Simulation summary

Ba2ZrPdO6 (barium zirconium palladium oxide) (space group Fm-3m), point defect Vac_Zr^0, supercell of 40 atoms by DFT (LDA) -> M_tot per cell 4.004 μ_B, maximum local spin moment 0.360 μ_B
Nb4AlC3 (niobium aluminum carbide) (space group P6_3/mmc), point defect O_C (site 1 of 2), dopant: O, 16.7% by DFT (r2SCAN) -> a-axis lattice constant 3.151 angstrom, length of lattice vector c 24.33 angstrom, avg. dopant–NN distance (6 neighbors) 2.373 angstrom, lattice volume change on a per-atom basis 0.781 %
NbMnAs (niobium manganese arsenide) (space group P-62m), point defect Mn_As^0 (next to 3 Mn and 6 Nb), supercell of 27 atoms by HISS (remark: not the ground state) -> maximum local spin moment 4.079 μ_B
beta-Lu2Si2O7 by DD-RSH-CAM -> computed bandgap energy 8.5 eV [experiment: optical gap 7.15 eV (10 K, exciton peak in synchrotron VUV luminescence excitation)]
SrCa2Te3 (strontium calcium telluride) (space group Immm), (001) surface, slab thickness = 6.8 Å by r2SCAN+D3(BJ) -> specific surface energy 0.9 J m⁻²
NpIrSn intermetallic (space group P-62m) by DFT-PBEsol -> DOS within ~0.2 eV of E_F 2.326 states/eV per atom, spin polarization near the Fermi level 84.99 %, maximum local spin moment 3.249 μ_B
AgSn5 intermetallic (space group Fmmm) by MS1 -> DOS within ~0.4 eV of E_F 0.428 states/eV per atom
ScIrO4 (scandium iridium oxide) (space group P2_1/c), (001) surface, slab thickness = 3.5 Å by r2SCAN+rVV10 -> specific surface energy 1.3 J m⁻²